Simulation summary

crystal & symmetry & system & method & remark & result & observed \\
\hline
Sc2InGaO6 & P-6m2 & - & RPBE & doubtful: it includes the strain energy of another functional's geometry & formation energy -2.4 eV/atom & - \\
Li2HfWO6 & C2, No. 5 & - & DFT-LDA & doubtful: it includes the strain energy of another functional's geometry & formation energy -2.8 eV/atom & - \\
Ge2SSe & Pm, No. 6 & - & HSE06@PBE & - & computed band gap 1.6 eV & Ge2SSe (alloy, Pnma): band gap = 1.38 eV (polarised absorption and photoreflectance) \\
W6Mo & Fmmm, No. 69 & - & EAM (force field) & - & volume 16 Å³/atom & - \\
In2Al3P5 & Imm2, No. 44 & -1% biaxial strain parallel to (100) & PET-OMAD-S+D3(BJ) (machine-learned potential) & - & energy relative to the unstrained cell 2.073 meV/atom; mean in-plane stress, positive in tension -1.522 GPa & - \\
Zn3InScO6 & R3m & +1% uniaxial strain along [11-20] & r2SCAN meta-GGA & - & hole mass (harmonic mean over directions) 1.316 m_e; energy relative to the unstrained cell 0.502 meV/atom; uniaxial stress, positive in tension 1.312 GPa & - \\
21R-silicon carbide & R3m, No. 160 & +1.6% equibiaxial strain in (0001), other strain components zero & GFN1-xTB (tight binding) & - & hole mass (harmonic mean over directions) 0.745 m_e & unstrained SiC (alpha, wurtzite, P63mc): hole mass = 1 m_e (300 K) \\
Sn3SiO8 & Cmmm, No. 65 & pressurized to 20 GPa & r2SCAN meta-GGA & - & hole mass (harmonic mean over directions) 1.442 m_e & - \\
TaSbO5 & I4mm, No. 107 & pressurized to 8 GPa & DFT (PBEsol) & - & volume 17 Å³/atom & - \\
Mn4FeGe3 & P-31m, No. 162 & - & DFT (PBE) & - & formation energy -0.1 eV/atom & - \\
MgSn2O5 & Cmcm & - & DFT (PBE) & - & computed band gap 1.8 eV & - \\
CdCl2 & Pnnm & - & PET-OMAD-S (machine-learned potential) & - & shear modulus (Hill average) 14.08 GPa; Young's modulus (Hill average) 37.26 GPa; Poisson's ratio (Hill average) 0.323; longitudinal speed of sound in a polycrystal 3.598 km/s; transverse speed of sound in a polycrystal 1.841 km/s; elastic Debye temperature 211.7 K & - \\
Si3GeSn2 & I-4m2, No. 119 & pressurized to 2 GPa & GW (G₀W₀@PBE) & - & computed band gap 0.8 eV & - \\
CdGeSb2Te5 & P3m1, No. 156 & - & HSE06 hybrid DFT & doubtful: the step to a band edge, which was taken from another method's bands, may not hold here & computed smallest direct gap 0.605 eV & - \\
GeSi2C2Sn & P3m1, No. 156 & +1.6% uniaxial deformation along [11-20], cell otherwise fixed & DFT (PBEsol) & - & density of states within about 0.4 eV of the Fermi level 0.131 states/eV per atom; energy relative to the unstrained cell 2.240 meV/atom; uniaxial stress, positive in tension 2.991 GPa & - \\
MgSnGe2N4 & Cm, No. 8 & pressurized to 10 GPa & r2SCAN meta-GGA & doubtful & hole mass (harmonic mean over directions) 0.772 m_e & - \\
AuCuSn2 & P-3m1, No. 164 & - & DFT (PBEsol) & - & formation energy -0.2 eV/atom & - \\
Fe3Co3S8 & R-3m, No. 166 & +3% equibiaxial strain in (0001), other strain components zero & DFT-LDA & - & density of states within about 0.4 eV of the Fermi level 0.961 states/eV per atom; spin polarisation near the Fermi level -29.96 %; largest spin moment on one atom 1.620 μB & - \\
In2GaAs3 & P3m1 & +4.5% biaxial strain in the (0001) plane & DFT (PBE) & - & volume 30 Å³/atom & - \\
InGaAl2N4 & P3m1, No. 156 & +1% biaxial strain parallel to (11-20) & SevenNet-0 (machine-learned potential) & - & volume 12 Å³/atom & - \\
Cd6S5Te & P3m1, No. 156 & -2.25% biaxial strain parallel to (0001) & MACE-MPA-0 (machine-learned potential) & - & volume 27 Å³/atom & - \\
AlW2Mo3 & Pm, No. 6 & +2% biaxial strain parallel to (100) & r2SCAN meta-GGA & - & lattice constant a 2.695 Å; lattice constant b 4.537 Å; lattice constant c 7.858 Å; density 11.80 g/cm³; mean distance to the nearest neighbour 2.695 Å; shortest distance from Mo to its first shell of neighbours 2.695 Å & - \\
GaAlN2 & R3m, No. 160 & - & r2SCAN+rVV10 & - & computed band gap 3.2 eV & - \\
Pt6GaBi & P4/mmm, No. 123 & - & DFT (PBE) & - & formation energy -0.2 eV/atom & - \\
CaTiMoO6 & P312 & - & PET-MAD-S 1.6 (machine-learned potential) & - & volume 13 Å³/atom & - \\
Sn4S3SeTe4 & P3m1, No. 156 & applied [11-20]–[1-100] shear of +5.4% & revPBE+D3(BJ) & doubtful: the average over energy may be far from the value at the Fermi level itself, and can even change the other way & density of states within about 0.4 eV of the Fermi level 0.399 states/eV per atom & - \\
ZnSiN2 & P21/c & -0.5% biaxial strain in the (001) plane & DFT (PBE) & - & longest distance from Zn to its first shell of neighbours 2.113 Å; strain normal to the (001) plane 0.317 % & - \\
hexagonal-diamond Ge & P63/mmc & - & DFT (PBE) & - & volume 24 Å³/atom & Ge (Fd-3m): volume = 22.63 Å³/atom (298 K, diffraction) \\
Sn2SSe & P4/mmm, No. 123 & with the lattice vectors of Cd2SSe & SevenNet-0 (machine-learned potential) & without LO-TO splitting & highest zone-center phonon 138 cm-1 & - \\
CoPtPd2Si4 & Pm, No. 6 & ε_[001] = +0.75%, uniaxial & DFT (PBE) & - & volume 14 Å³/atom & - \\
Al3PAs2 & Imm2, No. 44 & ε_[010] = +2%, uniaxial & PET-OMAD-S (machine-learned potential) & - & volume 22 Å³/atom & - \\
VS & R-3m & - & DFT (PBE) & doubtful & density of states within about 0.4 eV of the Fermi level 0.561 states/eV per atom & - \\